Task: estimate the PET-MAD-S 1.6 (machine-learned potential) result for InAl<sub>2</sub>Bi<sub>3</sub> intermetallic in #156.
Answer: energy of formation -0.02 eV/atom

Task: estimate the MS2 result for Ga4B2N3As3 in Cm (remark: doubtful: it includes the strain energy of another functional's geometry).
Answer: energy of formation 0.02 eV/atom

Q: What does PBE give for hafnium titanium silicide (Hf<sub>3</sub>Ti<sub>5</sub>Si<sub>8</sub>) in #6 (+1% biaxial strain in the (001) plane)?
A: The longest distance from Ti to its first shell of neighbours is 2.822 Å and the strain normal to the (001) plane is -0.519 %.

Task: estimate the non-SCC DFTB (tight binding) result for SiO2 in Pna21.
Answer: volume 13.9 Å³/atom
When SiO2 (P3221) is measured, the volume is 12.55 Å³/atom (diffraction).

Task: estimate the SCAN result for MoO<sub>12</sub>Te<sub>3</sub> in #229 (remark: doubtful).
Answer: hole mass (harmonic mean over directions) 1.266 m_e

Q: What does rev-vdW-DF2 give for SSe<sub>3</sub>Sn<sub>4</sub> in #6 (+1% uniaxial strain along [001])?
A: The energy relative to the unstrained cell is 0.376 meV/atom and the uniaxial stress, positive in tension is 0.467 GPa.

Task: estimate the PBE result for Al<sub>2</sub>AsP in #115 (on the lattice of Ga2PAs).
Answer: elastic constant C33 112.2 GPa, elastic constant C44 56.15 GPa, Poisson's ratio (Hill average) 0.241, longitudinal speed of sound in a polycrystal 6.626 km/s, transverse speed of sound in a polycrystal 3.871 km/s and elastic Debye temperature 453.1 K

Task: estimate the PBE result for Li<sub>3</sub>In intermetallic in #225.
Answer: volume 18.3 Å³/atom

Task: estimate the PBEsol result for a sheet of GeSc2Se2Te2.
Answer: energy of formation -1.08 eV/atom

Q: What does HSE06 give for GeSi<sub>2</sub> in #74?
A: The calculated band gap is 1.02 eV.

Task: estimate the MACE-MPA-0 (machine-learned potential) result for Na3As-type rubidium antimonide (-1.5% uniaxial strain along [1-100]).
Answer: volume 50.0 Å³/atom

Task: estimate the PET-MAD-S 1.6 (machine-learned potential) result for lanthanum ruthenium cadmium boride (LaRu<sub>2</sub>Cd<sub>2</sub>B) in #123 (+4.5% biaxial strain in the (001) plane, other dimensions held).
Answer: energy relative to the unstrained cell 61.61 meV/atom and mean in-plane stress, positive in tension 10.88 GPa

Task: estimate the PBEsol result for InGa2P3 in Imm2 (at 8 GPa) (remark: without LO-TO splitting).
Answer: top optical phonon 419 cm-1

Q: What does MACE-MPA-0 (machine-learned potential) give for nickel gallium arsenide (Ni<sub>2</sub>GaAs) in #26?
A: The volume is 13.9 Å³/atom.

Q: What does PBE give for Al<sub>2</sub>BGaP<sub>4</sub> in #6 (-1% biaxial strain in the (001) plane)?
A: The volume is 18.2 Å³/atom.

Task: estimate the PET-OMat-S+D3(BJ) (machine-learned potential) result for Li<sub>2</sub>MnF<sub>6</sub> (lithium hexafluoromanganate(IV)) in #136.
Answer: bulk modulus 56 GPa

Task: estimate the PBE0@PBE result for zinc-blende GeSi in #216.
Answer: calculated smallest direct gap 3.173 eV

Task: estimate the LDA result for rock-salt strontium telluride.
Answer: volume 34.9 Å³/atom

Task: estimate the PBEsol result for MnFe<sub>2</sub>Pd<sub>4</sub>Co<sub>5</sub> intermetallic in #25.
Answer: net moment 1.57 μB/atom

Q: What does PBE give for strontium zirconium tin oxide (Sr<sub>2</sub>ZrSnO<sub>6</sub>) in #87?
A: The density is 5.715 g/cm³, the mean distance to the nearest neighbour is 2.195 Å, the lattice constant a is 5.790 Å, the lattice constant c is 8.339 Å and the shortest distance from Sn to another atom is 2.080 Å.

Q: What does PBEsol give for Hf<sub>2</sub>N<sub>2</sub>S in #194 (-4.5% biaxial strain in the (0001) plane, other dimensions held)?
A: The mean distance to the nearest neighbour is 2.153 Å, the shortest distance from S to its first shell of neighbours is 2.678 Å and the longest distance from S to its first shell of neighbours is 3.031 Å.

Task: estimate the r²SCAN result for zinc cadmium telluride (ZnCdTe<sub>2</sub>) in #115 (+2.4% biaxial strain in the (001) plane).
Answer: energy relative to the unstrained cell 5.555 meV/atom and mean in-plane stress, positive in tension 1.182 GPa

Q: What does LDA give for CrTiHfN3 in P3m1?
A: The density of states within about 0.2 eV of the Fermi level is 0.418 states/eV per atom, the spin polarisation near the Fermi level is 9.40 % and the largest spin moment on one atom is 2.077 μB.

Q: What does LDA give for hafnium tungsten silver sulfide (HfWAg<sub>2</sub>S<sub>4</sub>) in #156 (at 1 GPa)?
A: The calculated band gap is 0.00 eV.

Task: estimate the MACE-MPA-0 (machine-learned potential) result for CrFe<sub>2</sub>Co intermetallic in #139 (remark: without LO-TO splitting).
Answer: top optical phonon 220 cm-1

Q: What does SCAN give for MnFePtNi in Pmmm?
A: The density of states within about 0.4 eV of the Fermi level is 0.611 states/eV per atom and the largest spin moment on one atom is 3.656 μB.

Q: What does PBE give for barium lead tin oxide (BaPbSn<sub>2</sub>O<sub>6</sub>) in #121 (on the lattice of SrPbSn2O6)?
A: The calculated smallest direct gap is 1.690 eV.

Q: What does revPBE give for rubidium gold selenide (RbAu<sub>3</sub>Se<sub>2</sub>) in #164 (+3.6% biaxial strain in the (0001) plane, other dimensions held)?
A: The mean electron mass is 0.39 m_e.

Q: What does TPSS give for strontium titanium hafnium oxide (SrTi<sub>2</sub>HfO<sub>6</sub>) in #123 (remark: doubtful: it includes the strain energy of another functional's geometry)?
A: The energy of formation is -2.79 eV/atom.

Q: What does rigid-ion Morse (force field) give for SnO<sub>2</sub> (tin dioxide) in #194?
A: The volume is 29.0 Å³/atom.
Experiment gives SnO2 (P42/mnm) a volume of 11.92 Å³/atom (diffraction).

Task: estimate the SCAN result for 3C-silicon carbide in #216 (-2% biaxial strain in the (001) plane).
Answer: volume 10.0 Å³/atom
As measured, unstrained SiC (F-43m) has a volume of 10.35 Å³/atom (diffraction).

Q: What does PBE give for AlP (aluminum phosphide) in #187?
A: The volume is 16.9 Å³/atom.